Computed values

Cd₈Mg₂SeSTe₈ [P1], external pressure of 6 GPa | r²SCAN | lattice parameter along the a axis: 7.587 Å | lattice constant b: 8.811 Å | unit-cell edge length c: 9.695 Å | crystallographic density D_x: 5.836 g/cm³ | ⟨d_NN⟩: 2.614 Å | shortest Se–neighbor distance in the first coordination shell: 2.471 Å
Ta3Cr2 [I4/mmm], +1.2% biaxial strain in the (001) plane | r²SCAN | lattice parameter along the a axis: 3.151 Å | unit-cell edge length c: 15.65 Å | crystallographic density D_x: 13.82 g/cm³ | ⟨d_NN⟩: 2.669 Å | shortest Ta–neighbor distance in the first coordination shell: 2.658 Å | longest Ta–neighbour distance in the first coordination sphere: 3.287 Å
V3Ru2Fe2 [C2/m], spins parallel | GGA-PBEsol | lattice parameter along the a axis: 7.114 Å | lattice constant b: 4.107 Å | unit-cell edge length c: 6.370 Å | crystallographic density D_x: 8.970 g/cm³ | ⟨d_NN⟩: 2.438 Å
C7H9NO2S [P1], at 1 GPa | HSE06+D3 | lattice parameter along the a axis: 4.941 Å | lattice constant b: 8.075 Å | unit-cell edge length c: 9.574 Å | crystallographic density D_x: 1.574 g/cm³ | ⟨d_NN⟩: 1.156 Å | shortest O–neighbor distance in the first coordination shell: 1.426 Å [experimental value: C7H9NO2S (P1): a = 5.156, b = 8.325, c = 9.858 Å (single crystal, 295 K, single-crystal X-ray diffraction, on the paper's own axes)]